{"formula": "FeB-type hafnium monosilicide", "sg": "Pnma, no. 62", "case": "(0 0 1) face, 10.5 Å thick", "xc": "revPBE", "WF [eV]": 3.93}
{"formula": "Nb2WMo", "sg": "Cmm2, no. 35", "case": "(0 1 0) face, 6.9 Å thick", "xc": "DFT (PBE)", "WF [eV]": 4.63}
{"formula": "Au2AlSn", "sg": "P-6m2, no. 187", "case": "(11-20) face, 8.2 Å thick", "xc": "DFT-LDA", "WF [eV]": 4.61}
{"formula": "Ta2VC3", "sg": "P-3m1, no. 164", "case": "(10-10) face, 5.4 Å thick", "xc": "DFT (PBE)", "WF [eV]": 4.20}
{"formula": "alpha′-Ag3In", "case": "(1 1 1) face, 7.3 Å thick", "xc": "r2SCAN+SOC", "WF [eV]": 4.33}
{"formula": "CrMoCN", "sg": "P3m1, no. 156", "case": "(11-20) face, 7.0 Å thick", "xc": "DFT (r2SCAN)", "remark": "doubtful", "WF [eV]": 4.15}
{"formula": "MnFePtCo", "sg": "P4mm, no. 99", "case": "(1 1 0) face, 4.1 Å thick", "xc": "DFT (PBE)", "WF [eV]": 4.71}
{"formula": "L21 Ni2MnSn", "case": "(1 1 0) face, 8.6 Å thick", "xc": "RPBE", "WF [eV]": 4.06}
{"formula": "Sn3Ge3H2", "case": "sheet, with Br for the outermost H", "xc": "PBEsol+D3", "WF [eV]": 5.50}
{"formula": "BaNi2P2", "sg": "I4/mmm", "case": "(100) surface, 4.0 Å film", "xc": "DFT (PBE)", "WF [eV]": 4.50}
{"formula": "Ni3Fe", "sg": "I4/mmm, no. 139", "case": "(1 0 0) face, 7.1 Å thick", "xc": "DFT (PBEsol)", "WF [eV]": 4.49}
{"formula": "cupric oxide (CuO)", "sg": "P42/mmc, no. 131", "case": "(1 0 1) face, 10.3 Å thick", "experiment": "CuO (C2/c): work function = 5.34 eV (photoelectric threshold of semiconductor, surface possibly not fully clean)", "xc": "RPBE", "WF [eV]": 5.26}
{"formula": "Au", "sg": "Fm-3m", "case": "(111) surface, 7.1 Å film", "experiment": "work function = 5.31 eV ((111) face)", "xc": "revPBE+D3(BJ)", "WF [eV]": 5.11}
{"formula": "hexagonal tungsten disilicide", "sg": "P6422, no. 181", "case": "(0001) face, 11.1 Å thick", "experiment": "WSi2 (I4/mmm): work function = 4.7 eV (approximate mid-value of reported values)", "xc": "DFT (PBE)", "WF [eV]": 4.35}
{"formula": "tellurium (Te)", "case": "(100)-oriented film, t ≈ 11 Å, outermost Te atoms replaced with S", "xc": "WC", "remark": "doubtful", "WF [eV]": 5.66}
{"formula": "nickel germanide (NiGe)", "case": "(001)-oriented film, t ≈ 12 Å, outermost Ge atoms replaced with Al", "xc": "DFT (PBEsol)", "WF [eV]": 3.99}